{"formula": "Cs2NaC6N9", "sg": "P63/m", "case": "(21-30) surface, ending in 0.5 N (out of NaN) over C, 2 N (out of CN2), C, half a plane of N, Cs, C (out of CN2), N, NaN0.5 (out of NaN) and N, from the bulk band edges", "xc": "r2SCAN", "CBM depth below vacuum [eV]": 1.67}
{"formula": "rock-salt BaTe", "case": "(110) surface, top layer half a layer of BaTe, then BaTe, from the bulk band edges", "experimental value": "BaTe (cubic, Fm-3m): electron affinity = 1.43 eV (298 K)", "xc": "HSE06", "CBM depth below vacuum [eV]": 2.50}
{"formula": "huntite-type TbFe3(BO3)4", "case": "(11-23) surface, top layer O, then 3 O, from the bulk band edges", "xc": "r2SCAN+U", "remark": "4f levels left out", "CBM depth below vacuum [eV]": 4.47}
{"formula": "trigonal O6 Rh1 Sr1 Te1", "sg": "P312", "case": "(10-10) surface, top layer half a layer of SrO2, then Te, from the bulk band edges", "xc": "r2SCAN", "CBM depth below vacuum [eV]": 4.58}
{"formula": "orthorhombic Ba2 Bi2 Zn1", "sg": "Ibam", "case": "(130) surface, top layer Ba, then Bi and BaBi, from the bulk band edges", "xc": "r2SCAN+rVV10", "CBM depth below vacuum [eV]": 2.39}
{"formula": "Tl2HgSnSe4", "sg": "I-42m", "case": "(110) surface, ending in half a plane of Tl over Se, from the bulk band edges", "xc": "HSE06", "CBM depth below vacuum [eV]": 3.35}
{"formula": "Ba3GaSb3", "sg": "Pnma", "case": "(110) surface, ending in Ba over Sb, Ba (out of BaSb), Sb (out of BaSb), Ga, Ba, Sb, Ba, Sb, Ba, Sb and Ga, from the bulk band edges", "xc": "HSE06", "CBM depth below vacuum [eV]": 2.51}
{"formula": "CaBi2PdO6", "sg": "R3", "case": "(01-12) surface, ending in 2 O over Ca, from the bulk band edges", "xc": "HSE06", "CBM depth below vacuum [eV]": 2.31}
{"formula": "NaCl-type CaTe", "case": "(110) surface, top layer half a layer of CaTe, then CaTe, from the bulk band edges", "experimental value": "CaTe (Fm-3m): electron affinity = 3.53 eV (temperature dependence of conductivity and thermionic emission)", "xc": "r2SCAN+rVV10", "CBM depth below vacuum [eV]": 2.93}
{"formula": "scheelite-type HfSiO4", "case": "(101) surface, top layer O, then Si, O, O and HfO, from the bulk band edges", "xc": "HSE06", "CBM depth below vacuum [eV]": 2.57}
{"formula": "AgAlO2", "sg": "P63/mmc", "case": "(10-10) surface, ending in AgO2 over 2 Al, from the bulk band edges", "xc": "HSE06", "CBM depth below vacuum [eV]": 3.53}
{"formula": "Ga2GeO5", "sg": "Pnnm", "case": "(101) surface, ending in O over O and GaGe, from the bulk band edges", "xc": "HSE06", "CBM depth below vacuum [eV]": 4.45}
{"formula": "monoclinic Ba1 N4 Nb2", "sg": "Cc", "case": "(010) surface, top layer N, then Nb, from the bulk band edges", "xc": "HSE06", "CBM depth below vacuum [eV]": 1.97}
{"formula": "monoclinic Al10 Ba3 Ge1 O20", "sg": "C2/m", "case": "(010) surface, top layer 2 O, then 2 Al, from the bulk band edges", "xc": "r2SCAN", "CBM depth below vacuum [eV]": 2.13}
{"formula": "triclinic Ca(H2PO4)2·H2O", "sg": "P-1", "case": "(010) surface, top layer H, then half a layer of O, H, O, H and O, from the bulk band edges", "xc": "r2SCAN+rVV10", "CBM depth below vacuum [eV]": 1.62}
{"formula": "tetragonal O4 Pb3", "sg": "P42/mbc", "case": "(100) surface, top layer Pb (out of PbO2), then 2 O (out of PbO2) and Pb, from the bulk band edges", "xc": "HSE06", "CBM depth below vacuum [eV]": 3.15}